Compound  Space group  System  expt.  Functional  Remark  Result
CsTi3InBi4  P6/mmm  -  -  r2SCAN+rVV10, with faces that a learned potential relaxed and DFT didn't  -  E_f (5 nm NP, from slabs relaxed by MLIP, not DFT) -0.195 eV atom⁻¹
Zr₄Y₂O₁₁  Cm, No. 8  -  -  HSE06 hybrid DFT  -  calculated direct gap Eg^dir 5.81 eV; calculated band gap with SOC 5.62 eV
Sr24MnNbW6N32  Cm  -  -  r2SCANh  -  calculated band gap with SOC 1.70 eV; mass density 5.14 g/cc; formation energy ΔEcp relative to the most competing phases 75 meV per atom
AgPS₃  C2/m, No. 12  -  volume 21.13 Å³/atom (diffraction)  r2SCAN+rVV10  -  V/N 21.0 Å3/atom
Tb2FeSi2  C2/m  compare: elements  -  RPBE  4f levels left out  electronic band gap from the Hammer–Hansen–Nørskov (RPBE) functional 0.00 eV
Pt₁₆Ni₁₆Ge₆Si₂₄BAs(0 0 1) surface  P1, No. 1  slab: large  -  r2SCAN meta-GGA  -  energy of adsorption of H₂O (r²SCAN meta-GGA) -0.36 eV; energy of adsorption of NH₃ (r²SCAN meta-GGA) -1.03 eV; r2SCAN adsorption energy difference (H₂O minus NH₃) 0.67 eV
Ga₂PdHo(0 1 0) surface  Cmcm, No. 63  different surface termination  -  r2SCAN meta-GGA  -  surface formation energy 1.27 J/m2
Zn₃Be₁₂Cu₈Ti₂Sc₄  I4/mmm, No. 139  -  -  r2SCAN meta-GGA  -  E_f -0.24 eV atom⁻¹
RhIn2Ga  P42/mnm  -  -  r2SCAN+rVV10  -  magnetic moment per atom 0.00 μ_B/atom
InPt₃Ge₅  Imm2, No. 44  interstitial hydrogen atom (Hᵢ)  -  r2SCAN meta-GGA  -  binding energy of a single interstitial H atom -0.84 eV; effective volume of one added hydrogen atom 7.7 Å³; H-induced change in net cell magnetic moment (one atom added) 0.00 μB
Cu₈Tb₃KSi₈  P4/mmm, No. 123  -  -  r2SCAN meta-GGA  -  elastic shear modulus 67 GPa; Young's modulus (Y) 167 GPa
Pd₅Co₃Fe₂(0 0 1) surface  P4/mmm, No. 123  -  -  r2SCAN meta-GGA  -  surface formation energy 1.73 J/m2
LaFe7O12  Im-3  -  -  r2SCAN+U  -  V/N 10.6 Å3/atom
K3Ba2La3Pt4Zn4C12  P-3m1  -  -  r2SCAN+rVV10  -  V/N 20.4 Å3/atom
Fe₆Zr₆Si₂P₄H  Amm2, No. 38  non-spin-polarized  -  r2SCAN meta-GGA  -  E_f -0.77 eV atom⁻¹
BiNb2O6  Pmc21  -  -  r2SCAN meta-GGA  -  E_f -2.40 eV atom⁻¹